DFT results

Ga6BP6Sb in R3m, rhombohedral | GGA-PBEsol | cell volume per atom: 19.9 Å³ per atom
CaLaPd2Si4 in Amm2, orthorhombic | HSE12 | cell volume per atom: 19.0 Å³ per atom
TiZrSe2Te2 in C2/m, monoclinic | rVV10 | cell volume per atom: 27.2 Å³ per atom
Ni4AsN7 in R3, rhombohedral | r²SCAN | cell volume per atom: 9.4 Å³ per atom
Pb4Sn4SeTe7 in R3m, rhombohedral, under 1.5 GPa | MACE-MPA-0 (machine-learned potential) | cell volume per atom: 32.2 Å³ per atom
InGa3Al2N6 in C222, -2% biaxial strain in the (001) plane | DFT-LDA | cell volume per atom: 11.3 Å³ per atom
FeCo10Ni in Pmm2, orthorhombic | HSE (remark: doubtful: the cell isn't fully relaxed) | cell volume per atom: 11.8 Å³ per atom
HgSnAs2 in Pmn21, orthorhombic | GGA-PBEsol | cell volume per atom: 28.5 Å³ per atom
ScNbO4 in I41/amd, tetragonal | GGA-PBEsol | cell volume per atom: 12.9 Å³ per atom
Fe3Co2 in P-3m1, trigonal, under biaxial strain of -1.5% in the (0001) plane | GGA-PBEsol | cell volume per atom: 12.0 Å³ per atom
Hf2RuPdP2 in Ama2 | HSE | cell volume per atom: 17.4 Å³ per atom
In3Ga4BSb8 in P3m1, trigonal, +2.4% uniaxial strain parallel to [11-20] | PET-MAD-S 1.6 (machine-learned potential) | cell volume per atom: 30.1 Å³ per atom
HgMg4S5 in I-4, +1.5% uniaxial strain along [110] | r²SCAN | cell volume per atom: 23.3 Å³ per atom
Sn3Si in I-42d, tetragonal | GGA-PBEsol | cell volume per atom: 24.0 Å³ per atom
MgNiPI in Pmm2 | r²SCAN | cell volume per atom: 24.3 Å³ per atom
In3B3N4As2 in Amm2, orthorhombic | rev-vdW-DF2 | cell volume per atom: 16.7 Å³ per atom
Sr2MoO5 in C2, monoclinic | GGA-PBEsol | cell volume per atom: 17.0 Å³ per atom
Ga3Al2PSb4 in R3m, rhombohedral | GGA-PBEsol | cell volume per atom: 27.2 Å³ per atom
SrRu2Se6 in P-31m, trigonal | optB88-vdW | cell volume per atom: 23.4 Å³ per atom
Ga4Al4Sb5As3 in P3m1, trigonal | GGA-PBEsol | cell volume per atom: 26.6 Å³ per atom
RePtS3Se in P3m1 | r2SCAN+rVV10 | cell volume per atom: 19.1 Å³ per atom
MgTiZn in P4/nmm, tetragonal | GGA-PBEsol | cell volume per atom: 17.2 Å³ per atom
Y2ScGaN4 in C2/m, monoclinic | PET-OMat-S+D3(BJ) (machine-learned potential) | cell volume per atom: 12.5 Å³ per atom
Pt10AlGaAs2 in I4/mmm | HSEsol | cell volume per atom: 15.2 Å³ per atom
Mg3ZnIn2P2N8 in P1, triclinic | r²SCAN | cell volume per atom: 11.8 Å³ per atom
Ni2GeS4 in Fd-3m, +3% biaxial strain in the (001) plane | GGA-PBEsol | cell volume per atom: 16.5 Å³ per atom
InCl in Fm-3m, cubic | PET-MAD-S 1.6 (machine-learned potential) | cell volume per atom: 32.3 Å³ per atom; vs measured: InCl (P213): volume = 29.56 Å³/atom (diffraction)
Hf2Co7 in C2/m, monoclinic | HSE (remark: doubtful: it relaxed to a cell whose proportions differ from the given one's by over 8%) | cell volume per atom: 13.9 Å³ per atom
CuAlS2 in P42/m, tetragonal | PET-OMat-S (machine-learned potential) | cell volume per atom: 24.7 Å³ per atom; vs measured: CuAlS2 (I-42d): volume = 18.57 Å³/atom (diffraction)
monoclinic Cu2SiS3, under 2.5 GPa | r2SCAN0 | cell volume per atom: 17.1 Å³ per atom
SnBi2O6 in P-31m, trigonal, under 7.5 GPa | GGA-PBEsol | cell volume per atom: 13.1 Å³ per atom
PbAu2SiSe4 in I222 | MACE-MPA-0 (machine-learned potential) | cell volume per atom: 29.5 Å³ per atom